First-principles data

crystal & space group & system & method & calculated band gap [eV] & observed \\
\hline
tetragonal PbTiO3 & - & - & hybrid DFT (HSE06) & 3.22 & - \\
MoNbN2 & I41/amd & - & DFT (PBE) & 0.00 & - \\
Ga4TeSe3 & P3m1 & (0001)-plane biaxial strain: -2% & GW (G0W0 from PBE) & 1.16 & - \\
TiSiC2 & P3m1 & +0.5% [0001] uniaxial strain & hybrid DFT (HSE06) & 1.67 & - \\
delafossite ScCuO2 & R-3m & +2.4% uniaxial strain along [0001], other dimensions held & PBE0 & 4.41 & unstrained ScCuO2 (3-layer polytype, R-3m): optical gap 3.88 eV (powder, UV-vis absorption spectra) \\
GeS & Fm-3m & in the GeSe lattice & hybrid DFT (HSE06) & 0.63 & unstrained GeS (orthorhombic layered, Pnma): band gap 1.69 eV (80 K, optical absorption) \\
cubic SrVO3 & Pm-3m & - & optB88-vdW & 0.00 & - \\
Pb2Zn2S3Se & P3m1 & in the Cd2Zn2S3Se lattice & hybrid DFT (HSE06) & 1.22 & - \\